DFT results

Experiment gives PtFe (P4/mmm) a = 2.722, c = 3.7 Å (diffraction). Experiment gives PtFe (tetraferroplatinum, tetragonal, P4/mmm) a density of 15.16 g/cm³.
Q: What does DFT-PBEsol give for L10 PtFe [#123] (remark: not the ground state; doubtful: the run may have ended in a false, metastable or unconverged electronic or spin state)?
A: The crystallographic density Dx is 15.54 g/cc, the ⟨dNN⟩ is 2.649 Å, the unit-cell parameter a is 2.703 Å, the lattice constant c is 3.668 Å and the mean bond length between the Fe site and its 12 nearest neighbours is 2.667 Å.

Task: estimate the DFT-PBEsol result for Au1 Pd1 Sn2 [#164].
Answer: N(E) within ~0.2 eV of EF 0.369 states/eV per atom and average Fermi velocity 9.410 10⁵ m/s

Q: What does DFT-PBEsol give for Ga2NP [P3m1]?
A: The E_f is -0.24 eV atom⁻¹.

Q: What does DFT-PBE give for α-WSnO4 (under biaxial strain of +2.4% in the (010) plane)?
A: The me* is 2.11 m0.

Task: estimate the PET-OMat-S (machine-learned potential) result for MnP-type PdSn (+2% equibiaxial strain in (100), other strain components zero).
Answer: E(ε) − E(0) 8.260 meV atom⁻¹ and average in-plane normal stress (+ tensile, − compressive) 3.153 GPa

Task: estimate the SevenNet-l3i5+D3(BJ) (machine-learned potential) result for lanthanum oxytelluride (La2O2Te) [#139] (lattice fixed to that of Gd2O2Te) (remark: without LO-TO splitting).
Answer: ω_max(Γ) 456 cm⁻¹

Task: estimate the LAK result for hafnium germanate (HfGeO4) [#88] (under 20 GPa pressure).
Answer: me* 0.84 m0

Task: estimate the DFT-PBE result for La12 Ni6 Pb1 [#204].
Answer: volume per atom 28.4 A^3/atom

Task: estimate the PET-OMat-S (machine-learned potential) result for TaV3O8 [Cmmm].
Answer: bulk modulus B 221 GPa

Task: estimate the CHGNet 0.3.0 (machine-learned potential) result for GeSiN2O [Cm] (-1.5% biaxial strain in the (001) plane).
Answer: volume per atom 12.8 A^3/atom

Q: What does DFT-PBE give for Hf1 O6 Sc2 Sr1 [#123]?
A: The theoretical band-gap energy is 1.65 eV.

Experiment gives Au2Al (γ) a formation enthalpy of -104.7 kJ/mol.
Q: What does DFT-r2SCAN give for MoSi2-type Au2Al?
A: The E_f is -0.32 eV atom⁻¹.

Q: What does PET-OMat-S (machine-learned potential) give for Ge3Sn3N8 [Pm] (-2% uniaxial strain along [001])?
A: The volume per atom is 14.7 A^3/atom.

Q: What does DFT-PBE give for Ag1 Al2 Cd4 Ir1 [#160] (lattice fixed to that of IrAgCd4In2)?
A: The theoretical band-gap energy is 0.00 eV.

Q: What does DFT-PBEsol give for a 2D sheet of Hf1 S2 Se6 Sn3 (strained +0.75% along both in-plane axes)?
A: The ionization potential (IP) is 6.15 eV.

Q: What does DFT-PBEsol give for B2 ZrRu (remark: without LO-TO splitting)?
A: The ω_max(Γ) is 192 cm⁻¹.

Q: What does PBE+D3(BJ) give for Al1 B1 N2 [#146]?
A: The volume per atom is 10.8 A^3/atom.

Task: estimate the DFT (LDA) result for Se5 Ta1 V1 [#6] (remark: doubtful: the gap is so narrow that the bands may be inverted).
Answer: direction-averaged hole mass mh (harmonic mean) 1.492 m0

As measured, unstrained C (P63/mmc) has a volume of 5.66 Å³/atom (diffraction).
Q: What does MACE-MPA-0 (machine-learned potential) give for lonsdaleite (carbon) [#194] (under biaxial strain of -1% in the (0001) plane)?
A: The volume per atom is 5.7 A^3/atom.

Experimentally, Mg0.5Zn0.5O (alloy) has a band gap of 4.5 eV (film).
Task: estimate the HSE06@PBE result for MgZnO2 [R3m] (at 6 GPa).
Answer: theoretical band-gap energy 3.49 eV

Task: estimate the LAK result for Si1 Sn1 [#156] (+2% equibiaxial strain in (11-20), other strain components zero).
Answer: N(E) within ~0.2 eV of EF 0.123 states/eV per atom

Task: estimate the TPSS result for Bi1 In7 [#187].
Answer: volume per atom 27.2 A^3/atom

Q: What does SevenNet-0 (machine-learned potential) give for WV2CrN4 [P-3m1]?
A: The bulk modulus B is 281 GPa.

Q: What does DFT-PBEsol give for Cd3 Se1 Te2 [#156] (remark: without LO-TO splitting)?
A: The ω_max(Γ) is 181 cm⁻¹.

Experimentally, unstrained Se (hexagonal selenium, P3121) has a band gap of 1.8 eV (quoted experimental value).
Task: estimate the LDA+SOC result for trigonal selenium (under biaxial strain of -1% in the (0001) plane).
Answer: theoretical band-gap energy 0.62 eV

Experimentally, unstrained RbBr (NaCl structure, Fm-3m) has a band gap of 7.2 eV.
Q: What does GW (G0W0 from PBE) give for rock-salt rubidium bromide (+2% equibiaxial strain in (001), other strain components zero)?
A: The theoretical minimum direct band gap is 6.670 eV.

Q: What does MACE-MPA-0 (machine-learned potential) give for Fe2 Ni1 [#12]?
A: The volume per atom is 11.6 A^3/atom.

Q: What does DFT-PBEsol give for Mg1 Se2 Sn1 [#123]?
A: The E_f is -0.82 eV atom⁻¹.

Q: What does DFT-PBE give for LaGd3O6 [Pm]?
A: The theoretical band-gap energy is 3.02 eV.

Task: estimate the DFT-HSE06 result for NaLi2CuTiSe4 [P-42m] (at 4 GPa).
Answer: theoretical band-gap energy 2.55 eV

Task: estimate the DFT-PBE result for ZrTiN2 [R-3m] (at 10 GPa).
Answer: volume per atom 10.5 A^3/atom

Measurements on unstrained Ba6 In5 N1 (R-3c) find a volume of 35.98 Å³/atom (293 K, diffraction).
Task: estimate the PET-OMat-S (machine-learned potential) result for Ba6 In5 N1 [#167] (under biaxial strain of -3.6% in the (11-20) plane).
Answer: volume per atom 35.7 A^3/atom